DFT results

trigonal Cd2MgSe2Te (P3m1) by HSEsol -> theoretical bandgap energy 1.5 eV
FeRu6Sb (P4/mmm), on the lattice of FeNi6Sb by DFT (PBEsol) -> DOS within ~0.2 eV of E_F 0.798 states/eV per atom
hexagonal Sc4GaC2Pb (P-6m2) by DFT (PBEsol) -> atomic volume 18 Å3/atom
orthorhombic ZrIr2Si (Cmcm), -1.5% isotropic strain within the (010) plane by r2SCAN meta-GGA -> longest Zr–neighbour distance in the first coordination sphere 3.295 Å, relative change in the (010) interplanar spacing 1.390 %
orthorhombic CH4Sb2Te (P21212), at a pressure of 0.5 GPa by r2SCAN+D3(BJ) -> theoretical bandgap energy 0.4 eV
monoclinic ordered Cd0.125Hg0.875Te (C2/m), at a pressure of 1 GPa by DFT (PBEsol) -> atomic volume 27 Å3/atom
CuSn2 (Fm-3m) by vdW-DF-C09 -> bulk modulus B 70 GPa
orthorhombic TaNb2MoS8 (Pmm2), at a pressure of 1.5 GPa by r2SCAN+D3(BJ) -> DOS within ~0.4 eV of E_F 0.535 states/eV per atom
monoclinic Co2NiCu2 (C2/m), ε_[010] = -1%, uniaxial by PBEsol+DMFT -> highest long-lived on-site d-electron moment in the paramagnetic (PM) phase 0.992 μB, largest unscreened (instantaneous) d-shell local moment 1.639 μB, m*/m_band 2.584
rhombohedral KLa2NbO6 (R3) by r2SCAN meta-GGA -> ρ 5.194 g/cm³, mean nearest-neighbour distance 2.132 Å, a-axis lattice constant 6.020 Å, lattice parameter c 15.46 Å, ⟨d⟩ from the La site to its 6 NNs 2.439 Å
triclinic CsB3S5 (P1) by PET-OMat-S (machine-learned potential) -> atomic volume 25 Å3/atom
wurtzite CdTe, +4.5% shear deformation between [0001] and [11-20] by GLLB-SC -> conduction-band effective mass 0.08 mₑ [measured: unstrained CdTe (F-43m): electron mass = 0.096 m_e]
rhombohedral BiNi2GaO6 (R3) by DFT (PBEsol) -> lowest zone-centre optic mode frequency (negative when imaginary) 115.8 1/cm
tetragonal FePt3 (I4/mmm) by r2SCAN+SOC -> DOS within ~0.2 eV of E_F 0.782 states/eV per atom, maximum atom-resolved spin moment 3.387 μB, largest magnitude of the atomic orbital moment μ_L 0.076 μB [measured: FePt3 (phase not stated): ordered moment = 3.3 μB (for Fe)]
cubic FeAl (Pm-3m), +4.5% shear deformation between [001] and [110] by EAM (force field) -> energy difference ΔE with respect to the unstrained lattice 5.435 meV/atom, shearing stress 2.897 GPa
orthorhombic GdY3Cu2O8 (Amm2) by DFT (PBEsol) -> net magnetization 0.5 Bohr magnetons per atom
orthorhombic C6H5I2N (P212121), +2% isotropic strain within the (010) plane by PBEsol+D3 -> conduction-band effective mass 1.78 mₑ
R-Nb2O5, +1.5% isotropic strain within the (100) plane by DFT-LDA (remark: doubtful) -> reciprocal of the direction-averaged inverse hole effective mass 1.949 mₑ
Sr2MnNbO6 (Fm-3m), started as I4/mmm by HSE06 hybrid DFT (remark: doubtful: the cell's symmetry or starting geometry may have kept it from a lower structure) -> theoretical bandgap energy 0.0 eV
trigonal NaLiSc2S4 (P3m1), at a pressure of 16 GPa by PET-OMat-S (machine-learned potential) -> atomic volume 16 Å3/atom
Rh2AuGe (Fm-3m) by DFT (PBEsol) -> enthalpy of formation -0.1 eV per atom
CsCu2P (I41/amd), at 1 GPa by WC -> conduction-band effective mass 0.36 mₑ
trigonal KSc2Br6 (P-31m) by DFT-LDA (remark: doubtful: it includes the strain energy of another functional's geometry) -> enthalpy of formation -2.0 eV per atom
trigonal Ti3Co4Ag (P3m1) by PBEsol+DMFT -> highest long-lived on-site d-electron moment in the paramagnetic (PM) phase 1.045 μB, largest unscreened (instantaneous) d-shell local moment 1.688 μB, m*/m_band 1.949